{"formula": "Na2SiTeO6", "sg": "R3", "xc": "r2SCAN+D3(BJ)", "εs": 7.2}
{"formula": "triclinic Cd2Mg3Te6Zn", "sg": "P1, No. 1", "xc": "DFT (PBEsol)", "εs": 9.6}
{"formula": "trigonal CaO8Zn7", "sg": "P3m1, No. 156", "case": "+1.5% biaxial strain in the (10-10) plane", "xc": "DFT (PBEsol)", "remark": "doubtful", "εs": 10.2}
{"formula": "NaLaSe2", "sg": "R-3m", "xc": "DFT (PBEsol)", "εs": 14.6}
{"formula": "monoclinic Cs2ORb4Te2", "sg": "C2/m, No. 12", "xc": "DFT (PBEsol)", "εs": 10.8}
{"formula": "NaAg3ZrSe4", "sg": "P-43m", "xc": "DFT (PBEsol)", "εs": 7.4}
{"formula": "Na4Be4AsP3", "sg": "I4mm", "case": "at 3 GPa", "xc": "DFT (r2SCAN)", "εs": 11.3}
{"formula": "rhombohedral CaGeTe2", "sg": "R-3m, No. 166", "case": "at 4 GPa", "xc": "DFT (PBEsol)", "εs": 31.5}
{"formula": "KPbIrH6", "sg": "P3m1", "xc": "DFT (PBEsol)", "εs": 22.3}
{"formula": "SiGeN2", "sg": "Pmn21", "xc": "DFT (PBEsol)", "εs": 9.6}
{"formula": "monoclinic CdN6", "sg": "C2, No. 5", "case": "+2.4% uniaxial strain along [100], other dimensions held", "xc": "DFT (PBEsol)", "εs": 7.9}
{"formula": "monoclinic La2MgO6Ti", "sg": "C2/m, No. 12", "case": "-1.2% uniaxial strain along [001]", "xc": "DFT (PBEsol)", "εs": 36.7, "measured": "unstrained La2MgO6Ti (P21/c): static permittivity 27.6 (powder, microwave resonator)"}
{"formula": "rhombohedral Ba2BrSb", "sg": "R-3m, No. 166", "xc": "DFT (r2SCAN)", "εs": 13.7}
{"formula": "In6WO12", "sg": "R-3", "case": "+3% biaxial strain in the (0001) plane, other dimensions held", "xc": "DFT (r2SCAN)", "εs": 91.9}
{"formula": "monoclinic AlIrLi2O4", "sg": "P2/m, No. 10", "case": "+1% biaxial strain in the (100) plane", "xc": "DFT (PBEsol)", "εs": 19.9}
{"formula": "rhombohedral Au3NbSe3Te", "sg": "R3m, No. 160", "xc": "DFT (PBEsol)", "remark": "doubtful", "εs": 10.2}
{"formula": "hexagonal In2RbSe4Tl", "sg": "P-6m2, No. 187", "case": "+1% biaxial strain in the (10-10) plane", "xc": "DFT (r2SCAN)", "εs": 19.4}
{"formula": "monoclinic O5Sc2Sr2", "sg": "C2/m, No. 12", "xc": "DFT (PBEsol)", "εs": 14.2}
{"formula": "trigonal HfO6Sn2", "sg": "P-31m, No. 162", "xc": "DFT (r2SCAN)", "εs": 16.0}
{"formula": "monoclinic O4PdSe", "sg": "C2/c, No. 15", "xc": "DFT (PBEsol)", "εs": 6.3}
{"formula": "KScO2", "sg": "P63/mmc", "xc": "DFT (LDA)", "εs": 15.2}
{"formula": "triclinic AsS2Sc", "sg": "P1, No. 1", "xc": "DFT (r2SCAN)", "εs": 12.3}
{"formula": "triclinic Ga2O3S3Si2", "sg": "P1, No. 1", "case": "on the lattice of Al2Si2S3O3", "xc": "DFT (PBEsol)", "εs": 12.8}
{"formula": "tetragonal Ba2OPo", "sg": "P4/nmm, No. 129", "xc": "r2SCAN+D4", "εs": 16.1}